Computed values

1. cubic hafnium pyrovanadate in Pa-3, As_O defect (next to 2 V), 1 out of 28: HSE06 calculated largest eigenvalue gap in the neighborhood of the Fermi level 1.703 eV, calculated gap between the highest occupied and lowest unoccupied levels 0.000 eV, total spin moment per cell 1 μB, maximum atom-resolved spin moment 0.445 μB
2. TiSnPt2S8 (titanium tin platinum sulfide) in P3m1: HSEsol calculated largest eigenvalue gap in the neighborhood of the Fermi level 0.650 eV, calculated gap between the highest occupied and lowest unoccupied levels 0.650 eV
3. H1 N1 Ra1 in I4mm: DD-r2SCANH calculated largest eigenvalue gap in the neighborhood of the Fermi level 2.408 eV, calculated gap between the highest occupied and lowest unoccupied levels 2.408 eV
4. Ag2 O4 Si1 Zn1 in Pc, Na_Ag defect (site 2 of 2), 1 out of 8: r2SCAN calculated largest eigenvalue gap in the neighborhood of the Fermi level 1.182 eV, calculated gap between the highest occupied and lowest unoccupied levels 1.182 eV
5. Ca1 F1 N1 Sr1 in R3m, Br_F defect, 1 out of 13: HSE06 calculated largest eigenvalue gap in the neighborhood of the Fermi level 2.825 eV, calculated gap between the highest occupied and lowest unoccupied levels 2.825 eV
6. rutile titanium dioxide in P42/mnm: HISS calculated largest eigenvalue gap in the neighborhood of the Fermi level 4.099 eV, calculated gap between the highest occupied and lowest unoccupied levels 4.099 eV [lab value: band gap = 3.1 eV (rutile)]
7. As4 Ga3 In2 P1 in Cm, Al_In defect (next to 3 As and 1 P), 1 out of 6: HSE06 calculated largest eigenvalue gap in the neighborhood of the Fermi level 1.173 eV, calculated gap between the highest occupied and lowest unoccupied levels 1.173 eV
8. gamma-Sr2GeSe4, Bi_Se defect (3-fold site), 1 out of 16: HSE06 calculated largest eigenvalue gap in the neighborhood of the Fermi level 0.992 eV, calculated gap between the highest occupied and lowest unoccupied levels 0.992 eV, total spin moment per cell 1 μB, maximum atom-resolved spin moment 0.314 μB [lab value: undoped Sr2GeSe4 (Ama2): band gap = 2.0 eV (optical)]
9. BaHf2O5 (barium hafnium oxide) in C2/m, H_O defect (site 5 of 8), 1 out of 30: HSE06 calculated largest eigenvalue gap in the neighborhood of the Fermi level 4.328 eV, calculated gap between the highest occupied and lowest unoccupied levels 0.000 eV
10. Cd1 I2 O2 Pb2, N_O defect in a sheet, 1 out of 10: HSE06 calculated largest eigenvalue gap in the neighborhood of the Fermi level 1.963 eV, calculated gap between the highest occupied and lowest unoccupied levels 1.342 eV, total spin moment per cell 1 μB, maximum atom-resolved spin moment 0.465 μB
11. La3 O3 S1 in R-3: DD-RSH-CAM calculated largest eigenvalue gap in the neighborhood of the Fermi level 3.043 eV, calculated gap between the highest occupied and lowest unoccupied levels 1.072 eV
12. B2 C2 Mg1 in Pnnm: PBEsol calculated largest eigenvalue gap in the neighborhood of the Fermi level 1.201 eV, calculated gap between the highest occupied and lowest unoccupied levels 1.201 eV
13. magnesium acetylide in P42/mnm, Ta_Mg defect, 1 out of 16: HSE06 calculated largest eigenvalue gap in the neighborhood of the Fermi level 2.183 eV, calculated gap between the highest occupied and lowest unoccupied levels 1.046 eV, total spin moment per cell 1 μB
14. zircon-type ZrSiO4: B1WC calculated largest eigenvalue gap in the neighborhood of the Fermi level 6.233 eV, calculated gap between the highest occupied and lowest unoccupied levels 6.233 eV [lab value: band gap = 6.5 eV (body-centred tetragonal, approximate experimental value)]
15. cubic calcium metasilicate perovskite in Pm-3m, Ta_Ca defect, 1 out of 8: HSE06 calculated largest eigenvalue gap in the neighborhood of the Fermi level 4.217 eV, total spin moment per cell 3 μB, maximum atom-resolved spin moment 2.165 μB
16. β-arsenic telluride in R-3m: GW (G₀W₀@r2SCAN) (remark: doubtful) calculated largest eigenvalue gap in the neighborhood of the Fermi level 0.414 eV, calculated gap between the highest occupied and lowest unoccupied levels 0.414 eV [lab value: As2Te3 (monoclinic, C2/m): band gap = 1.0 eV (0 K)]
17. BaNi2Sn2O7 in I4/mmm: HSE06 (remark: not the ground state) calculated largest eigenvalue gap in the neighborhood of the Fermi level 2.419 eV, calculated gap between the highest occupied and lowest unoccupied levels 2.419 eV, maximum atom-resolved spin moment 1.754 μB
18. Pb4SSe2Te in R3m, neutral Pb vacancy (next to 6 Se), 32-atom cell: HSE06 calculated largest eigenvalue gap in the neighborhood of the Fermi level 0.873 eV, calculated gap between the highest occupied and lowest unoccupied levels 0.000 eV
19. fergusonite yttrium orthovanadate, W_Y defect, 1 out of 4: PBEsol calculated largest eigenvalue gap in the neighborhood of the Fermi level 1.887 eV, calculated gap between the highest occupied and lowest unoccupied levels 0.000 eV [lab value: undoped YVO4 (I41/amd): optical gap = 4.0 eV (approximate absorption edge)]
20. stannite Cu2ZnSiTe4 in I-42m, Se_Si defect, 1 out of 4: B1WC (remark: doubtful) calculated largest eigenvalue gap in the neighborhood of the Fermi level 0.774 eV, calculated gap between the highest occupied and lowest unoccupied levels 0.774 eV [lab value: undoped Cu2ZnSiTe4 (stannite, I-42m): band gap = 1.47 eV (300 K, direct)]
21. LiNbO3-type zinc metagermanate, Ag_Zn defect, 1 out of 14: HSE06 calculated largest eigenvalue gap in the neighborhood of the Fermi level 1.520 eV, calculated gap between the highest occupied and lowest unoccupied levels 1.345 eV, total spin moment per cell 1 μB, maximum atom-resolved spin moment 0.508 μB
22. S2 Te5 Zn7 in R3m: PBEsol calculated largest eigenvalue gap in the neighborhood of the Fermi level 0.351 eV, calculated gap between the highest occupied and lowest unoccupied levels 0.351 eV
23. ferroelectric orthorhombic hafnium oxide: DD-r2SCANH calculated largest eigenvalue gap in the neighborhood of the Fermi level 6.799 eV, calculated gap between the highest occupied and lowest unoccupied levels 6.799 eV [lab value: HfO2 (monoclinic, P21/c): band gap = 5.7 eV]
24. CsGaS3 in P21/c, neutral Ga interstitial, 40-atom cell: DSH (remark: doubtful) calculated largest eigenvalue gap in the neighborhood of the Fermi level 2.374 eV [lab value: undoped CsGaS3 (P21/c): band gap = 2.78 eV (powder, optical absorption edge)]
25. fluorite calcium fluoride: DD-r2SCANH calculated largest eigenvalue gap in the neighborhood of the Fermi level 12.70 eV, calculated gap between the highest occupied and lowest unoccupied levels 12.70 eV [lab value: band gap = 12.6 eV]
26. Br5 Cs2 I1 Th1 in I4mm, neutral I_Br defect (5-fold site), 36-site supercell: r2SCAN+D3(BJ)-ATM calculated largest eigenvalue gap in the neighborhood of the Fermi level 4.000 eV, calculated gap between the highest occupied and lowest unoccupied levels 4.000 eV
27. K6MnTe4 (potassium manganese telluride) in P63mc, neutral Mn_Te defect (7-fold site), 44-site supercell: SCAN0 (remark: doubtful) calculated largest eigenvalue gap in the neighborhood of the Fermi level 1.074 eV, total spin moment per cell 25 μB
28. In3GaS3Se3 in R3, neutral S vacancy, 40-atom cell: HSE06 calculated largest eigenvalue gap in the neighborhood of the Fermi level 0.767 eV, calculated gap between the highest occupied and lowest unoccupied levels 0.767 eV
29. lithium fluoride in I4/mmm, neutral v_F defect, (001)-oriented, in-plane biaxial strain of -1.6%, supercell size 32 atoms: PBEsol+D3 calculated largest eigenvalue gap in the neighborhood of the Fermi level 5.870 eV, calculated gap between the highest occupied and lowest unoccupied levels 1.699 eV [lab value: undoped LiF (Fm-3m): band gap = 13.6 eV (direct, at zone centre)]
30. α-quartz GeO2 in P3121, Cd substituting for Ge, 1 in 9: HSE06 calculated largest eigenvalue gap in the neighborhood of the Fermi level 2.422 eV, calculated gap between the highest occupied and lowest unoccupied levels 1.120 eV, total spin moment per cell 2 μB, maximum atom-resolved spin moment 0.727 μB [lab value: undoped GeO2 (hexagonal, quartz type, P3121): band gap = 6.6 eV]
31. Hf2SnS6, neutral S vacancy in a sheet, 36-atom cell: HISS calculated largest eigenvalue gap in the neighborhood of the Fermi level 1.720 eV, calculated gap between the highest occupied and lowest unoccupied levels 1.720 eV
32. Al4 As3 Sb1 in I-42m: M05 calculated largest eigenvalue gap in the neighborhood of the Fermi level 2.624 eV, calculated gap between the highest occupied and lowest unoccupied levels 2.624 eV